Crystal & Symmetry & System & Functional & Result & experiment \\
\hline
ordered Rb$_{0.5}$Na$_{0.5}$PbSb$_{0.25}$As$_{0.75}$ & Cm, No. 8 & - & HSE & calculated direct gap E$_g$,dir 0.926 eV; hole effective mass (harmonic mean over directions) 0.389 m₀ & - \\
La3Y2LuO9 & P3m1 & - & HSE & calculated direct gap E$_g$,dir 5.189 eV & - \\
Pb2SrCaSe4 & P2/m & - & HSE12 & calculated direct gap E$_g$,dir 2.274 eV & - \\
YCdAsO & P4/nmm & - & HSE & calculated direct gap E$_g$,dir 1.559 eV; hole effective mass (harmonic mean over directions) 0.386 m₀ & - \\
NiPtO$_4$ (nickel platinum oxide) & P$\bar{3}$m1, No. 164 & ε_[0001] = -3%, uniaxial & HSE & calculated direct gap E$_g$,dir 1.571 eV; hole effective mass (harmonic mean over directions) 2.008 m₀ & - \\
Ge$_6$Se$_5$Te & C2/m, No. 12 & - & HSE & calculated direct gap E$_g$,dir 0.317 eV & - \\
C$_8$H$_7$BrO$_2$Ru & P$\bar{1}$, No. 2 & at a pressure of 2 GPa & vdW-DF2 & calculated direct gap E$_g$,dir 2.169 eV & - \\
SrHgGeSe$_4$ & Ama2, No. 40 & at a pressure of 1 GPa & HSE & calculated direct gap E$_g$,dir 2.028 eV & SrHgGeSe4 (Ama2) at ambient pressure: optical gap 2.42 eV (at an unstated temperature) \\
ordered CsAl$_{0.5}$Ga$_{0.5}$C$_2$O$_6$ & P$\bar{1}$, No. 2 & ε_[100] = +1%, uniaxial & HSE & calculated direct gap E$_g$,dir 6.131 eV; 50th-percentile optical transition energy 14.78 eV & - \\
CO2 & P42/mnm & at 4 GPa & rVV10 & calculated direct gap E$_g$,dir 7.060 eV & - \\
Zn2PN3 & Cmc21 & - & DD-r²SCANH & calculated direct gap E$_g$,dir 5.487 eV & - \\
YBrClI & P$\bar{1}$, No. 2 & ε_[010] = +0.5%, uniaxial & RS-DDH & calculated direct gap E$_g$,dir 4.273 eV & - \\
ordered PbS$_{0.5}$Se$_{0.25}$Te$_{0.25}$ & R3m, No. 160 & - & HSE & calculated direct gap E$_g$,dir 0.932 eV & - \\
SbGaS$_2$Se & Cm, No. 8 & - & HSE12 & calculated direct gap E$_g$,dir 2.049 eV & - \\
ZrPt$_2$Se$_6$ (zirconium platinum selenide) & C2/m, No. 12 & - & HSE06+D3 & calculated direct gap E$_g$,dir 1.202 eV; hole effective mass (harmonic mean over directions) 0.457 m₀ & - \\
Rb$_3$SbBr$_6$ & Fm$\bar{3}$m, No. 225 & - & revTPSS & calculated direct gap E$_g$,dir 3.013 eV & - \\